{"formula": "InSc3O6 (indium scandium oxide)", "sg": "Pm", "xc": "DFT-r2SCAN", "computed smallest valence-to-conduction band gap at the same k-point [eV]": 3.306}
{"formula": "MgZnO2", "sg": "Cm", "case": "+1% biaxial strain in the (100) plane", "xc": "HSE06+D3(BJ)-ATM", "computed bandgap [eV]": 3.73, "measured": "Mg0.5Zn0.5O (alloy): band gap 4.5 eV (film)"}
{"formula": "HgZnSeTe", "sg": "R3m", "xc": "Stillinger-Weber (force field)", "V/N [A^3/atom]": 28.2}
{"formula": "La-Ti-Cr-Co compound La2TiCrCo15", "sg": "R3m", "xc": "DFT-PBE", "unit-cell parameter a [Å]": 8.435, "c-axis length [Å]": 12.29}
{"formula": "CuGaSSe", "sg": "Cc", "case": "+2.4% biaxial strain in the (100) plane", "xc": "DFT-r2SCAN", "electron effective mass [m₀]": 0.10}
{"formula": "Ge2SbAlS5", "case": "atomically thin sheet, -0.8% biaxial strain in its plane", "xc": "DFT-HSE06", "computed bandgap [eV]": 0.72}
{"formula": "LaCrTeO6", "sg": "P-31c", "xc": "HSE03", "computed bandgap [eV]": 3.84}
{"formula": "CaSnHf2O6 (calcium tin hafnium oxide)", "sg": "Amm2", "xc": "SevenNet-l3i5 (machine-learned potential)", "V/N [A^3/atom]": 14.0}
{"formula": "Ta4WTiC6 (tantalum tungsten titanium carbide)", "sg": "C2/m", "case": "-1.2% biaxial strain in the (100) plane", "xc": "DFT-r2SCAN", "unit-cell parameter a [Å]": 5.460, "b-axis length [Å]": 9.283, "c-axis length [Å]": 5.360, "mass density [g/cm3]": 13.30, "mean nearest-neighbor separation [Å]": 2.189, "smallest first-neighbour distance of tungsten [Å]": 2.200}
{"formula": "MgSiP2", "sg": "P3m1", "xc": "DFT-r2SCAN", "V/N [A^3/atom]": 21.3, "measured": "MgSiP2 (I-42d): volume 20.65 Å³/atom (diffraction)"}
{"formula": "Sn2PtS5Se", "sg": "P3m1", "case": "-0.5% uniaxial strain along [0001]", "xc": "PBE+D3(BJ)", "unit-cell parameter a [Å]": 3.662, "c-axis length [Å]": 16.34, "mass density [g/cm3]": 5.878, "mean nearest-neighbor separation [Å]": 2.536, "smallest first-neighbour distance of tin [Å]": 2.577, "d_max from Sn to its first coordination shell [Å]": 2.675}
{"formula": "Ru2GeSi", "sg": "P21", "case": "+0.8% uniaxial strain along [010]", "xc": "DFT (LDA)", "remark": "doubtful: the gap is so narrow that the bands may be crossed or inverted", "computed smallest valence-to-conduction band gap at the same k-point [eV]": 0.249, "measured": "unstrained RuSi0.5Ge0.5 (alloy, P213): band gap 0.2 eV (electrical transport)"}
{"formula": "ordered Sn0.5Si0.5O2", "sg": "Cmmm", "case": "+2.4% biaxial strain in the (010) plane, other dimensions held", "xc": "HSEsol", "computed bandgap [eV]": 3.26}
{"formula": "Li2TaVO6 (lithium tantalum vanadium oxide)", "sg": "R3", "xc": "PET-OMAD-S (machine-learned potential)", "V/N [A^3/atom]": 9.9}
{"formula": "zinc blende Si0.5Sn0.5", "xc": "PET-OMat-S (machine-learned potential)", "V/N [A^3/atom]": 28.0}
{"formula": "CsAu3SbCl", "sg": "P3m1", "xc": "PET-MAD-S 1.6+D3(BJ) (machine-learned potential)", "remark": "doubtful: it relaxed to a cell whose proportions differ from the given one's by over 8%", "E_f [eV per atom]": -0.36}
{"formula": "Ga3AlAs3Sb", "sg": "Cm", "case": "+1.6% uniaxial strain along [001]", "xc": "DFT-PBEsol", "V/N [A^3/atom]": 24.4}
{"formula": "MgMnSSe", "sg": "R3m", "xc": "DFT-PBE", "remark": "not the ground state", "magnetization M [μB per atom]": 1.25}
{"formula": "In6PAs5", "sg": "P3m1", "case": "+2.4% biaxial strain in the (0001) plane", "xc": "DFT (LDA)", "strain-induced change in total energy [meV/atom]": 10.96, "mean in-plane stress (negative in compression) [GPa]": 2.695}
{"formula": "SnS (tin sulfide)", "case": "atomically thin sheet, +1.5% biaxial strain in its plane", "xc": "DFT-r2SCAN", "remark": "doubtful: it relaxed to a cell whose proportions differ from the given one's by over 8%", "electron effective mass [m₀]": 0.29}
{"formula": "HfZrTiSiO8", "sg": "I-4m2", "case": "+0.8% biaxial strain in the (001) plane", "xc": "DFT-PBE", "lattice strain Δd/d_0 of the (001) planes [%]": -0.517}
{"formula": "Pb3SnRu2O9 (lead tin ruthenium oxide)", "sg": "P4/mmm", "case": "+1.5% biaxial strain in the (110) plane", "xc": "DFT-PBE", "magnetization M [μB per atom]": 0.26}
{"formula": "MoSSe", "sg": "P3m1", "case": "+1% biaxial strain in the (0001) plane, other dimensions held", "xc": "DFT (LDA)", "computed smallest valence-to-conduction band gap at the same k-point [eV]": 0.641}
{"formula": "Pd-Fe compound PdFe", "sg": "Pm-3m", "xc": "DFT-r2SCAN", "remark": "not the ground state", "magnetization M [μB per atom]": 1.83, "measured": "Fe0.5Pd0.5 (alloy, Fm-3m): saturation moment per atom 1.604 μB"}